Simulation summary

Crystal  Symmetry  System  Method  Result  experiment
ε-indium monoselenide  P-6m2  two-dimensional structure, 2-layer slab  HSE06@PBE  conduction band minimum below the vacuum level 4.33 eV  InSe (layered, R3m): electron affinity 4.45 eV (few layers)
In2SeS  Pmn21  (100) surface, 6.0 Å film  GGA-PBEsol  average nearest-neighbor distance 2.496 angstrom; film thickness (nucleus to nucleus) 4.419 angstrom; shortest nearest-neighbor distance 2.359 angstrom  -